DFT results

Q: What does PBEsol give for β-Li3TaO4 (uniaxially strained by +2% along [001]) (remark: doubtful)?
A: The hole mass (harmonic mean over directions) is 2.047 m_e.

Q: What does GFN1-xTB (tight binding) give for HfTi3O8 (Immm) (+1.6% uniaxial strain along [100])?
A: The calculated band gap is 1.5 eV.

Q: What does MS2 give for zircon-type ScVO4?
A: The volume is 12 Å³/atom.
In the lab, ScVO4 (I41/amd) shows a volume of 11.72 Å³/atom (diffraction).

Task: estimate the SCAN result for stannite Ag2ZnSiSe4 (#121).
Answer: calculated band gap 0.7 eV